LC-ωPBE predicts that selenium (C2/c) (remark: doubtful: the cell may not be fully relaxed) has a theoretical band gap of 6.7 eV. In experiments on Se (hexagonal selenium, P3121), the band gap is 1.8 eV (quoted experimental value). r2SCAN predicts that Rb2Ge2PAs (P3m1) has a theoretical band gap of 0.6 eV.